formula	symmetry	experiment	theory	result
KLiNiP2	Cmcm	-	r2SCAN meta-GGA	density 2.92 g/cm³; energy above competing phases 54 meV/atom; cohesive energy 3.36 eV/atom
BaBe2Si2O7	C2	BaBe2Si2O7 (Pmn21): volume = 11.16 Å³/atom (293 K, diffraction)	r2SCAN meta-GGA	volume 11.2 Å³/atom